Simulation summary

β-cristobalite silica (#122) | MACE-MPA-0+D3(BJ) (machine-learned potential) | atomic volume 14.8 Å³/atom; vs experimental value: SiO2 (P3221): volume 12.54 Å³/atom (diffraction)
ordered Mo0.5W0.5S2, two-dimensional structure | PBEsol | mean nearest-neighbor separation 2.393 Å | z_max − z_min of the atomic positions 3.124 Å | unit-cell edge length a 3.144 Å | b-axis length 5.446 Å | avg. NN distance at the W site (6 neighbors) 2.395 Å
monoclinic Hf2TiMoC4 (#12), under uniaxial strain of -1% in the [010] direction | r²SCAN | first-shell Ti bond distance (max.) 2.212 Å | average transverse strain 0.212 %
cubic ordered InSe0.75S0.25 (#221), under uniaxial strain of +3% in the [111] direction | LDA | atomic volume 23.5 Å³/atom
cubic ordered Zr0.75Ti0.25C (#221) | LDA | D(E) averaged from about 0.2 eV below to about 0.2 eV above EF 0.146 states/eV per atom
MnFe2Ni9 (P4/mmm), +1.5% biaxial strain in the (001) plane | RPBE | net magnetic moment μ 1.23 μB/atom
Ti2RuAl3 (I-4m2), +1.2% biaxial strain in the (001) plane | PET-OMat-S (machine-learned potential) | atomic volume 15.9 Å³/atom
cubic Co3CdN (#221) | PBEsol | heat of formation -0.07 eV atom⁻¹
WSeTe, two-dimensional structure | r²SCAN+D3(BJ) (remark: doubtful) | electron affinity 4.01 eV
trigonal Cs4RhCuC4 (#164) | PET-OMat-S (machine-learned potential) | heat of formation 0.15 eV atom⁻¹
monoclinic hafnium oxide | PBE | modulus of rigidity (Hill average) 98.80 GPa | aggregate Young's modulus Y (VRH) 255.2 GPa | relative energy vs. the Pca21 polymorph -28.11 meV/atom | ν (Hill average) 0.292 | aggregate compressional wave velocity VP 5.801 km/s; vs experimental value: shear modulus 109.2 GPa (powder, sonic resonance at room temperature), Young's modulus 240 GPa (monoclinic, 298 K); HfO2 (phase not stated): Poisson's ratio 0.25 (bulk value)
monoclinic TiNbVSi6 (#3) | PET-OMat-S (machine-learned potential) | heat of formation -0.51 eV atom⁻¹
cubic TiGeO4 (#216), with the lattice vectors of SiGeO4 | r²SCAN | mean nearest-neighbor separation 1.640 Å | avg. NN distance at the Ti site (4 neighbors) 1.688 Å
monoclinic ordered SnGe0.5Si1.5N4 (#6) | PBE | CBM effective mass 0.34 mₑ
orthorhombic IrCoAl4 (#65), under uniaxial strain of -1.5% in the [100] direction | AM05 | D(E) averaged from about 0.2 eV below to about 0.2 eV above EF 0.434 states/eV per atom
orthorhombic RuCoTiSi6 (#44) | PBEsol | atomic volume 14.3 Å³/atom
ZnSn2GeO4 (Cm) | PBEsol | calculated smallest direct gap 1.759 eV
ZrNb2CN2 (P3m1) | r²SCAN | heat of formation -1.23 eV atom⁻¹
cubic aluminum phosphide (AlP) (#216), with the lattice vectors of AlAs | PBE (remark: without LO-TO splitting) | highest phonon wavenumber at q = 0 (without LO–TO splitting) 368 cm^-1; vs experimental value: unstrained AlP (zincblende, F-43m): zone-centre TO phonon 54.62 meV (300 K)
monoclinic SnCSi2O8 (#6) | PBEsol | atomic volume 10.7 Å³/atom
rhombohedral YIn2AlO6 (#146) | PBE | CBM effective mass 0.29 mₑ
In4NPAs2 (P-42m) | PBEsol | heat of formation -0.04 eV atom⁻¹
Mn3ZnC (Pm-3m), spins alternating (111) planes | PBEsol | net magnetic moment μ 0.00 μB/atom; vs experimental value: Mn3ZnC (cubic perovskite, Pm-3m): saturation moment per atom 0.942 μB (ferromagnetic cubic phase, extrapolated from 231 K)
rhombohedral PbLa2TiO6 (#148) | SevenNet-l3i5 (machine-learned potential) (remark: without LO-TO splitting) | highest phonon wavenumber at q = 0 (without LO–TO splitting) 616 cm^-1